Computed values

- Cu3AsSe4 (P-43m): r2SCAN density of states within about 0.2 eV of the Fermi energy 0.372 states/eV per atom
- Mo₂S₂Se₄Ti (P3m1): rev-vdW-DF2 density of states within about 0.2 eV of the Fermi energy 0.284 states/eV per atom
- MnFe (Cmmm), +2.4% biaxial strain in the (010) plane: HSE12s (remark: doubtful: the run may have ended in a false, metastable or unconverged electronic or spin state) density of states within about 0.2 eV of the Fermi energy 0.411 states/eV per atom, spin polarisation in the vicinity of the Fermi level -52.87 %, largest on-site spin moment 3.696 Bohr magnetons
- Heusler AlCo₂Nb, at 4 GPa: LDA density of states within about 0.2 eV of the Fermi energy 0.735 states/eV per atom, average Fermi velocity 2.298 10⁵ m/s, spin polarisation in the vicinity of the Fermi level 2.90 %, largest on-site spin moment 0.799 Bohr magnetons; vs lab value: AlCo2Nb (Fm-3m) at ambient pressure: ordered moment = 0.67 μB (for Co)